Simulation summary

moganite (silica) (+3% shear, axes [010] and [001]) was studied in LDA, where its calculated smallest valence-to-conduction band gap at the same k-point equals 5.999 eV. In experiments on unstrained SiO2 (P42/mnm), the optical gap is 8.75 eV (single crystal, 290 K, optical absorption threshold).

Cu3In4Ni5 [P3m1] (at 16 GPa) was studied in PBEsol, where its average volume per atom equals 12.6 Å³/atom.

CrGa2MgRh4 [P4/mmm] was studied in SevenNet-l3i5 (machine-learned potential), where its bulk modulus B equals 167 GPa.

Within MACE-MPA-0+D3(BJ) (machine-learned potential), Al2S2Se3 [Cm] is found to have a lowest ω_opt(Γ) (< 0 if imaginary) of -137.7 cm⁻¹.

Within PBEsol, Ba2Pt4Si3Ta [P-4m2] is found to have a N(E) within ~0.2 eV of EF of 0.588 states/eV per atom, a Hill shear modulus of 43.55 GPa, a VRH-averaged elastic modulus E of 117.1 GPa, an elastic constant C11 of 189.7 GPa, an elastic constant C12 of 91.00 GPa and an elastic constant C13 of 99.17 GPa.

Cu8Sn3 [C2/m] was studied in SevenNet-0 (machine-learned potential), where its average volume per atom equals 14.8 Å³/atom.

wurtzite ZnO [P63mc] (-2.4% biaxial strain in the (10-10) plane) was studied in r2SCAN, where its average volume per atom equals 11.6 Å³/atom. As measured, unstrained ZnO (P63mc) has a volume of 11.80 Å³/atom (diffraction).

vanadium [Im-3m] ([111] axis strained by +2.25%, remaining dimensions unchanged) was studied in HISS, where its N(E) within ~0.2 eV of EF equals 1.294 states/eV per atom, its Fermi-surface average of vF equals 5.175 10⁵ m/s, its strain energy per atom equals 2.169 meV atom⁻¹ and its σ_uniaxial (tensile > 0) equals 2.744 GPa.

Nb8TaZr3 [R3m] was studied in SevenNet-0 (machine-learned potential), where its Hill shear modulus equals 23.65 GPa, its VRH-averaged elastic modulus E equals 66.97 GPa, its elastic constant C11 equals 165.5 GPa, its elastic constant C12 equals 119.5 GPa, its elastic constant C13 equals 114.6 GPa and its elastic constant C33 equals 164.3 GPa.

Within PBEsol, Co4RuZr [F-43m] (ε_biax = +1% in the (001) plane) is found to have a N(E) within ~0.2 eV of EF of 1.123 states/eV per atom, a spin polarization near EF of -58.18 %, a largest local spin magnetic moment μ_spin of 1.455 μ_B, a strain energy per atom of 2.416 meV atom⁻¹ and a mean biaxial stress (tension positive) of 3.212 GPa.

Cu3Au2AgPb2 [Amm2] was studied in r2SCAN, where its crystallographic density Dx equals 12.11 g/cm^3, its ⟨dNN⟩ equals 2.666 angstrom, its lattice constant a equals 3.770 angstrom, its unit-cell edge length b equals 6.454 angstrom, its lattice parameter c equals 12.47 angstrom and its d_avg (Cu site to first-shell neighbours) equals 2.724 angstrom.

Ir2Pd3RuSi3 [Amm2] was studied in BEEF-vdW, where its average volume per atom equals 14.5 Å³/atom.

Within r2SCAN, Al5As4InP2 [P3m1] is found to have a directional harmonic mean hole mass ⟨1/mh*⟩⁻¹ of 0.311 m_e and a median ħω of optical transitions of 4.846 eV.

CdGe2S2Te [P-3m1] was studied in MACE-MPA-0 (machine-learned potential), where its lowest ω_opt(Γ) (< 0 if imaginary) equals -49.43 cm⁻¹.

Ni2PtRu3 [P3m1] was studied in PBEsol, where its calculated bandgap equals 0.00 eV.

AgCuSe4Y2 [Pm] was studied in MACE-MPA-0 (machine-learned potential), where its lowest ω_opt(Γ) (< 0 if imaginary) equals 47.94 cm⁻¹.

Pb2SSe7Sn6 [Cm] (ε_biax = -1% in the (010) plane) was studied in r2SCAN+rVV10, where its lattice constant a equals 12.56 angstrom, its unit-cell edge length b equals 8.520 angstrom, its lattice parameter c equals 8.538 angstrom, its crystallographic density Dx equals 6.681 g/cm^3, its ⟨dNN⟩ equals 2.720 angstrom and its minimum first-shell distance around Se equals 2.672 angstrom.

Within r2SCAN+D3(BJ), Al2GaInS2Se2 [Cm] (ordered Cm structure with 67% unlike-atom pairs) is found to have an average volume per atom of 24.5 Å³/atom.

Within SCAN, Pt7Si [Fm-3m] is found to have an average volume per atom of 14.5 Å³/atom.

Al2Co2W [I4/mmm] was studied in MVS, where its magnetization M equals 0.80 μB per atom.

Cu2F6KRb [I422] (at 4 GPa) was studied in LDA, where its N(E) within ~0.2 eV of EF equals 0.177 states/eV per atom, its spin polarization near EF equals -93.84 % and its largest local spin magnetic moment μ_spin equals 0.717 μ_B.

Al4GeSb2Se [I-42m] was studied in PET-MAD-S 1.6 (machine-learned potential), where its Hill shear modulus equals 30.89 GPa, its VRH-averaged elastic modulus E equals 78.13 GPa, its elastic constant C11 equals 81.38 GPa, its elastic constant C12 equals 42.59 GPa, its elastic constant C13 equals 40.68 GPa and its elastic constant C33 equals 87.59 GPa.

Within PET-OMat-S (machine-learned potential), Hf3N4Y2 [P-3m1] is found to have a heat of formation of -1.65 eV/atom.

In3N7Sc4 [I4/mmm] (ordered I4/mmm structure with 38% unlike-atom pairs) was studied in vdW-DF-C09 (remark: doubtful: it includes the strain energy of another functional's geometry), where its heat of formation equals -1.43 eV/atom.

Within PBEsol, half-Heusler GeInLi is found to have a bulk modulus B of 49 GPa.

Within PBEsol, Co4Ga2MnV [R-3m] (+3% biaxial (0001) strain at constant perpendicular cell length) is found to have a magnetization M of 0.76 μB per atom.

IrPdPt2Si4 [Pm] (under uniaxial strain of -2.4% in the [001] direction) was studied in LDA, where its N(E) within ~0.2 eV of EF equals 0.233 states/eV per atom.

Within PET-OMAD-S (machine-learned potential), MoNO2Sr [P4/mmm] is found to have an elastic constant C44 of 96.25 GPa, a νH of 0.268, a longitudinal acoustic velocity (polycrystalline average) of 7.528 km/s, a transverse wave speed cT in a polycrystalline solid of 4.240 km/s and a ΘD (elastic) of 608.2 K.

Ba2AcLaO4I2 [Pm] (Amm2 order with 71% unlike pairs) was studied in PBEsol, where its energy per atom referenced to the Amm2-ordered phase with 53% unlike pairs equals -6.878 meV atom⁻¹.

Cu3Ta2 [I4/mmm] was studied in r2SCAN, where its heat of formation equals 0.13 eV/atom.

Within PBEsol, Cu2Ge4VZr [P4mm] (remark: without LO-TO splitting) is found to have a maximum zone-center phonon frequency (no LO-TO splitting) of 266 cm⁻¹.

Within GW (G0W0@r2SCAN), Cu3InSe2 [C2/m] is found to have a calculated smallest valence-to-conduction band gap at the same k-point of 0.514 eV.